formula; space group; case; functional; remark; result; measured
Ti2TaVSi4; Pmmm; +2.4% uniaxial strain along [100]; PET-OMat-S (machine-learned potential); -; "energy relative to the unstrained cell 3.585 meV/atom; uniaxial stress, positive in tension 3.254 GPa"; -
Hg7S2Se5; R3m; -; Stillinger-Weber (force field); -; "elastic constant C44 18.17 GPa; Poisson's ratio (Hill average) 0.339; longitudinal speed of sound in a polycrystal 3.195 km/s; transverse speed of sound in a polycrystal 1.576 km/s; elastic Debye temperature 175.1 K"; -
CaZn2Ga2; P4/nmm; on the lattice of BaZn2Ga2; DFT (PBE); -; "mean distance to the nearest neighbour 2.805 Å; mean distance from the Ca site to its 16 nearest neighbours 3.516 Å"; -
alpha-PbO2-type O2Ti; -; -; HSE06 hybrid DFT; -; theoretical band gap 4.03 eV; O2Ti (Pbcn): band gap = 3.18 eV (powder, nanostructure, valence-loss EELS and UV-VIS diffuse reflectance)
α-Ge3N4; -; -; DFT (PBEsol); -; "lattice constant a 8.224 Å; lattice constant c 5.947 Å; density 5.223 g/cm³; mean distance to the nearest neighbour 1.834 Å"; a = 8.196, c = 5.93 Å (α), density = 5.25 g/cm³ (α)
sodium gold iodide Na3AuI4; R-3m; -; PBE0+D3(BJ)-ATM; -; theoretical smallest direct gap 3.174 eV; -
ordered Cd0.25Hg0.25Zn0.5S; Cm; -; DFT (PBEsol); -; bulk modulus 68 GPa; -
simple cubic Ge; Pm-3m; -; rVV10; -; bulk modulus 64 GPa; Ge (diamond, Fd-3m): bulk modulus = 75 GPa (single crystal, adiabatic)
zirconium sulfide ZrS2; -; 2D form; DFT (PBEsol); -; mean in-plane Young's modulus of the sheet 75.52 N/m; -
ordered TaSi0.5Ge0.5; Pmm2; +0.5% uniaxial strain along [010]; r2SCAN meta-GGA; -; volume 16.3 Å³ per atom; -
t-HfO2; -; +2% uniaxial strain along [001]; DFT (PBE); -; lowest optical phonon at the zone centre (negative if imaginary) 16.45 cm⁻¹; -
intermetallic Ag2NiSn; Pmmn; at 10 GPa; DFT (PBEsol); -; "lattice constant a 4.464 Å; lattice constant b 5.393 Å; lattice constant c 5.011 Å; density 10.82 g/cm³; mean distance to the nearest neighbour 2.667 Å; shortest distance from Ni to its first shell of neighbours 2.645 Å"; -
intermetallic MnNi2Zn; Pmmm; +4.5% shear strain between [010] and [100]; PBE+rVV10L; -; "density of states within about 0.2 eV of the Fermi level 0.438 states/eV per atom; mean Fermi velocity 4.513 10⁵ m/s; spin polarisation near the Fermi level 3.09 %; largest spin moment on one atom 3.372 μB; energy relative to the unstrained cell 9.122 meV/atom; shear stress 5.431 GPa"; -
O4SiTi; Cmmm; -0.75% uniaxial strain along [100]; DFT (PBE); -; "longest distance from Ti to its first shell of neighbours 2.016 Å; mean transverse strain 0.127 %"; -
tantalum niobium phosphide TaNb2P3; P2/m; -; r²SCAN+rVV10; -; density of states within about 0.4 eV of the Fermi level 0.624 states/eV per atom; -
sodium copper mercury telluride NaCuHgTe2; P-4m2; -; PET-MAD-S 1.6 (machine-learned potential); without LO-TO splitting; highest zone-center phonon 223 cm⁻¹; -